HSE06+D3 run on Al1 Au1 Sn1 Te4 (I-4) finished: calculated energy gap = 0.76 eV
HSE06 run on ordered In0.2Al0.8N (Cmc21) finished: calculated energy gap = 4.16 eV; vs observed: In0.2Al0.8N (alloy, P63mc): band gap 4.44 eV (film, in the basal plane, 300 K, spectroscopic ellipsometry)
DD-r²SCANH with spin-orbit coupling run on rhombohedral lanthanum aluminate finished: calculated energy gap = 6.25 eV; vs observed: band gap 5.6 eV (perovskite)
r2SCAN run on ordered Ga0.75Al0.25N (Pmn21) finished: calculated energy gap = 2.99 eV; vs observed: Ga0.75Al0.25N (alloy, P63mc): band gap 3.95 eV (film, 106 nm, 300 K, spectroscopic ellipsometry)
HSE06 run on Ge2 Mo3 N4 S2 Te6 W2 (P3) finished: calculated energy gap = 1.56 eV
HSE06 run on Se4 Tl1 Y1 (I4/mcm) finished: calculated energy gap = 1.11 eV
r2SCAN run on Ga6 Pt3 Sc1 (P63/mcm) finished: calculated energy gap = 0.00 eV
r²SCAN+rVV10 run on sulfur dioxide (SO2) (Aea2) finished: calculated energy gap = 2.81 eV
HSE06 run on F1 Nb1 O1 (P63mc) finished: calculated energy gap = 1.91 eV
HSE06 run on Ca1 O4 Ru1 (Pbcn) finished: calculated energy gap = 2.12 eV
r²SCAN+rVV10 run on wurtzite zinc sulfide (P63mc) finished: calculated energy gap = 2.77 eV; vs observed: band gap 3.91 eV (2H, 2 K, gap at Gamma)
r2SCAN run on Be1 Cd1 P4 Zn2 (P21) finished: calculated energy gap = 0.78 eV
r2SCAN run on Hf1 N2 Y1 (R-3m) finished: calculated energy gap = 0.00 eV
HSE06 run on As4 Cd1 In2 Sn1 (I-4) finished: calculated energy gap = 0.26 eV
DD-r²SCANH with spin-orbit coupling run on SnBrF (P212121) finished: calculated energy gap = 4.77 eV
r²SCAN+U run on Ir1 O12 Rh3 W2 (Cmm2) (remark: without spin-orbit coupling) finished: calculated energy gap = 0.10 eV